Computed values

HSE gives Sc4As3S (Cmmm, orthorhombic) (using the Sc4As3Se cell parameters) a theoretical E_gap of 0.00 eV.
HSE gives In2Al4N3As3 (P3m1, trigonal) a theoretical E_gap of 0.00 eV.
GLLB-SC gives wurtzite BP (P63mc, hexagonal) (ε_[11-20] = -1.6%, uniaxial) a theoretical E_gap of 1.35 eV. As measured, unstrained BP (F-43m) has a band gap of 2.0 eV (300 K).
HSE gives YZr2Ni (P4mm) a theoretical E_gap of 0.00 eV.
HISS+SOC predicts that HfIr2In (P4/mmm, tetragonal) has a theoretical E_gap of 0.00 eV.
HSEsol predicts that TaPt2 (Immm) (at 6 GPa) has a theoretical E_gap of 0.00 eV.
DFT-LDA predicts that CsIF6 (R-3, rhombohedral) (ε_biax = +2% in the (10-10) plane) has a theoretical E_gap of 4.04 eV.
Hartree-Fock gives Ca2AlNbO6 (I4/m) a theoretical E_gap of 13.55 eV.
WC predicts that HfRuAl2 (F-43m, cubic) (using the TiRuAl2 cell parameters) has a theoretical E_gap of 0.24 eV.
HSE gives AgAl5 (P1, triclinic) (using the MgAl5 cell parameters) a theoretical E_gap of 0.00 eV.
CAM-B3LYP predicts that SnO2 (Ima2, orthorhombic) has a theoretical E_gap of 7.19 eV. As measured, SnO2 (P42/mnm) has a band gap of 3.54 eV.
mTASK gives OsSb2 (Pnnm, orthorhombic) a theoretical E_gap of 0.61 eV. In experiments on it, the band gap is 0.2 eV.
HSE predicts that ZrSiO4 (Pnc2, orthorhombic) (using the TiSiO4 cell parameters) has a theoretical E_gap of 5.93 eV. In experiments on unstrained ZrSiO4 (I41/amd), the band gap is 7.1 eV (estimate from synchrotron-excited luminescence spectra).
OFR2 predicts that Y3ScO6 (R-3, rhombohedral) (uniaxial ε_[11-20] = +2%, ε⊥ = 0) has a theoretical E_gap of 4.54 eV.
MS2 predicts that YZrPtPd (F-43m, cubic) has a theoretical E_gap of 0.00 eV.
optB88-vdW predicts that BaSr3O4 (Pm-3m, cubic) (+2% equibiaxial strain in (001), other strain components zero) has a theoretical E_gap of 2.50 eV.